DFT results

- B1 FNa: PBE volume 13 Å³ per atom; vs observed: volume = 12.49 Å³/atom (341 K, diffraction)
- MgZn3Se4 (Cm): SevenNet-l3i5+D3(BJ) (machine-learned potential) (remark: without LO-TO splitting) highest phonon wavenumber at q = 0 (without LO–TO splitting) 304 1/cm
- AgO (P4_2/mmc): LDA (remark: without LO-TO splitting) highest phonon wavenumber at q = 0 (without LO–TO splitting) 511 1/cm
- Co5FeMnPt (Pmmm), -2.4% uniaxial strain along [001]: PBEsol volume 11 Å³ per atom
- ordered Sn1.5Si1.5N4 (Pm), +2.4% biaxial strain in the (010) plane, other dimensions held: PBEsol effective mass of electrons 0.26 m_0
- tetragonal O2Zr, -1.6% biaxial strain in the (001) plane: LDA calculated energy gap 4.0 eV; vs observed: unstrained O2Zr (tetragonal, P42/nmc): band gap = 5.8 eV
- Al2GaLuO6 (R3), +2.4% biaxial strain in the (10-10) plane: CHGNet 0.3.0 (machine-learned potential) strain energy per atom 9.001 meV/atom, average of the two in-plane principal stresses (tension taken as positive) 5.355 GPa
- HfSiO4 (P2): SevenNet-0 (machine-learned potential) volume 17 Å³ per atom; vs observed: HfSiO4 (I41/amd): volume = 10.73 Å³/atom (diffraction)
- In3SSe2 (Cm), +2% biaxial strain in the (100) plane: PBE0@PBE calculated energy gap 1.5 eV
- HfPd2Se2Te4 (P3m1), -0.8% biaxial strain in the (0001) plane: vdW-DF-cx near-Fermi-level density of states (DOS, window half-width ≈ 0.2 eV) 0.493 states/eV per atom
- Pb3TeO6 (Cmcm): PBE0@PBE calculated energy gap 2.6 eV
- WMoTe4, sheet: PBEsol work function 4.5 eV
- W6ZnSiSe6 (P-6): PET-OMAD-S (machine-learned potential) E_form -0.1 eV/atom
- gamma′-GaNi3: PBEsol ρ_calc 9.287 g/cm3, average nearest-neighbor distance 2.495 Å, lattice parameter a 3.529 Å, average of the 12 shortest interatomic distances from the Ga site 2.495 Å; vs observed: a = 3.576 Å
- ordered Sn0.75Si0.25 (P-4m2), -0.8% uniaxial strain along [110]: r2SCAN lattice parameter a 4.427 Å, c-axis lattice parameter 6.328 Å, ρ_calc 5.144 g/cm3, average nearest-neighbor distance 2.685 Å, shortest bond length from Si to its first coordination sphere 2.646 Å, d_max from Si to its first coordination shell 2.646 Å
- As2B3In2N3 (R3m), at 6 GPa: r2SCAN (remark: doubtful) near-Fermi-level density of states (DOS, window half-width ≈ 0.2 eV) 0.141 states/eV per atom
- AlO3V (R3c): LDA volume 9 Å³ per atom
- AlGaN6Sc4 (C2/m), +1.6% biaxial strain in the (001) plane: PBEsol0 calculated lowest direct bandgap 3.330 eV
- ordered Ga0.5Al0.5As0.5Sb0.5 (I2_12_12_1): MS2 calculated lowest direct bandgap 1.150 eV
- MgPbS2 (P4/mmm): PBE E_form -0.8 eV/atom
- rock salt CdS (Fm-3m): SevenNet-0 (machine-learned potential) (remark: doubtful: it includes the strain energy of another functional's geometry) total energy per atom referenced to the wurtzite (B4) structure 128.3 meV/atom
- Sb2Se3, sheet: LAK calculated lowest direct bandgap 1.266 eV
- HfSe4V, 2D sheet, +2% biaxial strain in its plane: LDA work function 5.6 eV
- AuCl6Cs2Na (I4/mmm): MACE-MPA-0+D3(BJ) (machine-learned potential) volume 30 Å³ per atom